Computed values

PbCo2CO (Fmmm) by PBEsol -> magnetization M 0.02 Bohr magnetons per atom
La$_4$S$_5$O (Cm), (001) in-plane biaxial strain of -1.2% by HSE06@PBE -> computed VBM–CBM gap 3.29 eV
MgCdZnS3 (P3m1) by MACE-MPA-0 (machine-learned potential) (remark: without LO-TO splitting) -> ω$_{max}$(Γ) 346 cm^-1
ReTaS$_3$Se (P3m1) by PBEsol (remark: doubtful: it includes the strain energy of another functional's geometry) -> formation energy -0.75 eV per atom
Cu$_2$La (P6/mmm) by PBEsol -> lattice constant a 4.279 Å, lattice constant c 3.741 Å, ρ$_{calc}$ 7.445 g cm⁻³, average nearest-neighbor distance 2.680 Å; vs measured: a = 4.346, c = 3.807 Å (AlB2 type, X-ray powder diffraction)
Pt$_3$TiSSe$_7$ (Pm) by PBE (remark: doubtful) -> N(E) within ~0.4 eV of E$_F$ 0.225 states/eV per atom
WRuIr2O8 (Pmmm) by SevenNet-l3i5 (machine-learned potential) (remark: without LO-TO splitting) -> ω$_{max}$(Γ) 732 cm^-1
ordered Cd$_{0.5}$Zn$_{0.5}$In$_2$O$_4$ (F$\bar{4}$3m), uniaxial strain ε = -0.75% along [001] by MS2 -> computed direct band gap 1.326 eV
ordered Ge$_{0.5}$Si$_{0.5}$C (P3m1), P3m1 site ordering, fraction of unlike pairs = 12% by PBEsol -> ρ$_{calc}$ 4.630 g cm⁻³, average nearest-neighbor distance 1.920 Å, lattice constant a 3.159 Å, lattice constant c 20.70 Å
PtZrSi (F$\bar{4}$3m) by LDA -> formation energy -1.07 eV per atom
intermetallic Pt3Zn3TlSn (Amm2, no. 38) by r2SCAN+rVV10 -> N(E) within ~0.2 eV of E$_F$ 0.263 states/eV per atom
Al7P3As4 (C2), +2% biaxial strain in the (001) plane by GFN1-xTB (tight binding) -> E(ε) − E(0) 5.747 meV per atom, average of the two in-plane principal stresses (tension taken as positive) 2.095 GPa
GeSe (P63mc) by LDA (remark: doubtful: it includes the strain energy of another functional's geometry) -> relative energy (rocksalt phase = 0) 179.9 meV per atom
Ru$_3$Ta (Pm$\bar{3}$m) by LAK -> N(E) within ~0.2 eV of E$_F$ 1.099 states/eV per atom, ⟨v$_F$⟩ 4.848 10⁵ m/s
TaVNb2O10 (P1), -4.5% biaxial strain in the (010) plane by PBEsol -> computed VBM–CBM gap 1.55 eV
TaLi$_2$SbO$_6$ (R3) by PBE -> compression modulus 138 GPa
SnZrBa$_2$O$_6$ (P4/mmm) by rigid-ion Morse (force field) -> compression modulus 166 GPa
NbSnSr$_2$O$_6$ (P4/mmm) by BLYP -> average volume per atom 15.3 Å^3/atom
Sc$_2$GeSiO$_7$ (Cm), (001) in-plane biaxial strain of +0.8% by PBEsol -> lattice constant a 6.514 Å, lattice parameter b 8.673 Å, lattice constant c 4.789 Å, ρ$_{calc}$ 3.809 g cm⁻³, average nearest-neighbor distance 1.754 Å, minimum distance from Si to its nearest neighbors 1.612 Å
calcium hydride (CaH$_2$) (P4$_2$/nmc), at p = 16 GPa by PBE+D3(BJ) -> average volume per atom 10.2 Å^3/atom; vs measured: CaH2 (Pnma) at ambient pressure: volume = 11.98 Å³/atom (diffraction)
MoNaSO (R3m) by SCAN -> N(E) within ~0.2 eV of E$_F$ 0.372 states/eV per atom, ⟨v$_F$⟩ 4.810 10⁵ m/s
Ni$_3$Co$_3$P$_2$As$_4$ (Cm) by MACE-MPA-0 (machine-learned potential) -> compression modulus 148 GPa
silver diphosphide (AgP$_2$) (P2$_1$/c), (001) biaxial strain, ε$_∥$ = +2%, ε$_⊥$ = 0 by PBEsol -> directionally averaged hole effective mass (harmonic mean) 0.284 mₑ, E(ε) − E(0) 7.721 meV per atom, average of the two in-plane principal stresses (tension taken as positive) 3.218 GPa
AgAu2N (P4/mmm), -1% (001) biaxial strain by PBE -> average volume per atom 20.0 Å^3/atom
Zn2PCl (P3m1), +3% biaxial strain in the (0001) plane, other dimensions held by SevenNet-l3i5+D3(BJ) (machine-learned potential) -> E(ε) − E(0) 14.77 meV per atom, average of the two in-plane principal stresses (tension taken as positive) 3.236 GPa
Nb$_2$TaN$_3$ (Immm), at p = 4 GPa by MACE-MPA-0 (machine-learned potential) -> average volume per atom 11.0 Å^3/atom
beta-magnesium chloride by GW (G0W0@PBE) -> computed VBM–CBM gap 8.11 eV; vs measured: MgCl2 (R-3m): band gap = 7.5 eV (estimated from Cl K X-ray emission and absorption spectra)
ZnHg$_2$PbTe$_4$ (P1) by PBEsol -> ρ$_{calc}$ 7.647 g cm⁻³, average nearest-neighbor distance 2.747 Å, lattice constant a 7.815 Å, lattice parameter b 8.393 Å, lattice constant c 8.842 Å
Sr3ZrTi2O9 (Cmmm), -2.25% biaxial strain in the (001) plane, other dimensions held by MACE-MPA-0+D3(BJ) (machine-learned potential) -> E(ε) − E(0) 18.57 meV per atom, average of the two in-plane principal stresses (tension taken as positive) -10.97 GPa
InPd$_5$As (P4/mmm), (001) in-plane biaxial strain of -3% by PBEsol -> strain component in the direction normal to (001) 3.319 %
BiTaK$_2$O$_6$ (P4/mmm) by MACE-MPA-0 (machine-learned potential) -> Voigt–Reuss–Hill shear modulus 80.12 GPa, E$_{Hill}$ 193.7 GPa
MnLa$_4$LiO$_8$ (Cmmm) by PBE+U -> formation energy -3.36 eV per atom